Calculated properties

Within DFT (r2SCAN), cubic TiRu2Ge (titanium ruthenium germanide) [Fm-3m] is found to have a lattice constant a of 6.039 Å, a density of 9.730 g/cm³, a mean distance to the nearest neighbour of 2.615 Å and a shortest distance between two atoms of 2.615 Å. In experiments on it, a = 6.034 Å (polycrystal, 300 K, powder X-ray diffraction).

Within DFT (r2SCAN), hexagonal LuNiPb intermetallic [P-62m] is found to have a lattice constant a of 7.378 Å, a lattice constant c of 3.781 Å, a density of 12.32 g/cm³, a mean distance to the nearest neighbour of 2.801 Å and a mean distance from Ni to its 9 nearest neighbours of 2.850 Å.

cubic MgTaRu2 intermetallic [Fm-3m] was studied in DFT (r2SCAN), where its lattice constant a equals 6.224 Å, its density equals 11.22 g/cm³, its mean distance to the nearest neighbour equals 2.695 Å and its shortest distance between two atoms equals 2.695 Å.

Within DFT (r2SCAN), Sb substituting for C in C [Fd-3m] (1 in 32) is found to have a lattice constant a of 3.681 Å, a mean distance from the doped site to its 4 nearest neighbours of 1.927 Å and a change in volume per atom of 10.23 %.

Within hybrid DFT (HSE06), orthorhombic Ca2Bi2O7 (calcium bismuth oxide) [Imma] is found to have a lattice constant a of 7.634 Å, a lattice constant b of 10.62 Å, a lattice constant c of 7.644 Å, a density of 6.538 g/cm³, a mean distance to the nearest neighbour of 2.122 Å and a mean distance from Bi to its 6 nearest neighbours of 2.079 Å.

Zn incorporated on the vanadium sublattice (Zn_V) in A15 V3Pd (4.17% Zn-doped) was studied in DFT (r2SCAN), where its lattice constant a equals 4.781 Å, its mean distance from the doped site to its 14 nearest neighbours equals 2.788 Å and its change in volume per atom equals -0.007 %.

Sr substituting for Ba (7-fold site) in Ba3Zn3Ga [P-1] (1 in 12) was studied in DFT (r2SCAN), where its lattice constant a equals 5.118 Å, its lattice constant b equals 6.179 Å, its lattice constant c equals 15.14 Å, its mean distance from the doped site to its 7 nearest neighbours equals 3.491 Å and its change in volume per atom equals -0.978 %.

Within DFT (r2SCAN), Ga incorporated on the Si sublattice (GaSi) (site 2 of 4) in trigonal WSi4C5 [P3m1] (1/16 substitution) is found to have a lattice constant a of 3.105 Å, a lattice constant c of 13.14 Å, a mean distance from the doped site to its 4 nearest neighbours of 1.991 Å and a change in volume per atom of 1.083 %.

Within DFT (r2SCAN), Fe substituting for Mn in B2 MnPd [Pm-3m] (1 in 16) is found to have a lattice constant a of 3.103 Å, a mean distance from the doped site to its 8 nearest neighbours of 2.658 Å and a change in volume per atom of -0.451 %.

Within DFT (r2SCAN), Nb substituting for Sc in ScRhIn5 [P4/mmm] (1 in 4) is found to have a lattice constant a of 4.559 Å, a lattice constant c of 7.251 Å, a mean distance from the doped site to its 12 nearest neighbours of 3.139 Å and a change in volume per atom of -1.169 %.

Ti substituting for Mo (site 2 of 2) in Zn3Mo2O9 [P21/m] (1 in 4) was studied in DFT (r2SCAN), where its lattice constant a equals 7.739 Å, its lattice constant b equals 7.082 Å, its lattice constant c equals 8.338 Å, its mean distance from the doped site to its 4 nearest neighbours equals 1.813 Å and its change in volume per atom equals -0.396 %.

As incorporated on the Si sublattice (AsSi) (site 1 of 3) in monoclinic SiO2 [C2/m] (1/12 substitution) was studied in hybrid DFT (HSE06), where its lattice constant a equals 10.28 Å, its lattice constant b equals 15.14 Å, its lattice constant c equals 8.954 Å, its mean distance from the doped site to its 4 nearest neighbours equals 1.792 Å and its change in volume per atom equals -1.210 %.

Ru substituting for Ti in NiAs-type TiSe [P63/mmc] (1 in 18) was studied in DFT (r2SCAN), where its lattice constant a equals 3.482 Å, its lattice constant c equals 6.594 Å, its mean distance from the doped site to its 6 nearest neighbours equals 2.561 Å and its change in volume per atom equals 0.922 %.

Vanadium incorporated on the Sc sublattice in rhombohedral YScO2 (yttrium scandium oxide) [R-3m] (1/7 substitution) was studied in DFT (r2SCAN), where its lattice constant a equals 3.557 Å, its lattice constant c equals 18.13 Å, its mean distance from the doped site to its 2 nearest neighbours equals 1.890 Å and its change in volume per atom equals -0.902 %.

tetragonal ZrTa3Nb4 intermetallic [P4/mmm] was studied in DFT (r2SCAN), where its lattice constant a equals 4.709 Å and its lattice constant c equals 6.689 Å.

Ga2Al4N5As [Cm] was studied in DFT (r2SCAN), where its lattice constant a equals 17.23 Å, its lattice constant b equals 3.260 Å and its lattice constant c equals 5.266 Å.

As substituting for N in w-BN [P63mc] (1 in 36) was studied in DFT (r2SCAN), where its lattice constant a equals 2.571 Å, its lattice constant c equals 4.254 Å, its mean distance from the doped site to its 4 nearest neighbours equals 1.825 Å and its change in volume per atom equals 3.250 %.

Within HSE06+D3, Sn substituting for B in Be2H4BNO3F2 [R3] (1 in 4) is found to have a lattice constant a of 4.520 Å, a lattice constant c of 19.23 Å, a mean distance from the doped site to its 3 nearest neighbours of 1.966 Å and a change in volume per atom of 4.255 %.

Pb incorporated on the Ge sublattice (PbGe) (site 3 of 4) in triclinic GeSiC [P1] (1/8 substitution) was studied in DFT (r2SCAN), where its lattice constant a equals 3.414 Å, its lattice constant b equals 6.119 Å, its lattice constant c equals 9.133 Å, its mean distance from the doped site to its 4 nearest neighbours equals 2.400 Å and its change in volume per atom equals 3.892 %.

orthorhombic ordered YCu2Ga0.5Al1.5 [C222] was studied in DFT (r2SCAN), where its lattice constant a equals 5.793 Å, its lattice constant b equals 5.822 Å and its lattice constant c equals 10.09 Å.

cubic LiTiFePt intermetallic [F-43m] was studied in DFT (PBEsol), where its lattice constant a equals 5.907 Å, its density equals 9.854 g/cm³, its mean distance to the nearest neighbour equals 2.558 Å and its shortest distance between two atoms equals 2.558 Å.

Within DFT (PBEsol), O incorporated on the S sublattice (OS) in tetragonal In2GeSTe2 [I4mm] (1/5 substitution) is found to have a lattice constant a of 4.165 Å, a lattice constant c of 17.70 Å, a mean distance from the doped site to its 6 nearest neighbours of 2.730 Å and a change in volume per atom of -0.624 %.

Within DFT (r2SCAN), Zn incorporated on the Co sublattice (ZnCo) in tetragonal CsCo2Se2 (cesium cobalt selenide) [I4/mmm] (25% Zn-doped) is found to have a lattice constant a of 3.982 Å, a lattice constant c of 15.20 Å and a mean distance from the doped site to its 4 nearest neighbours of 2.501 Å.

Within DFT (r2SCAN), Ag incorporated on the Zn sublattice (AgZn) (next to 3 Au, 4 Pt and 5 Zn) in monoclinic Pt2AuZn6 intermetallic [C2/m] (1/24 substitution) is found to have a lattice constant a of 8.522 Å, a lattice constant b of 3.882 Å, a lattice constant c of 8.259 Å, a mean distance from the doped site to its 12 nearest neighbours of 2.797 Å and a change in volume per atom of 0.878 %.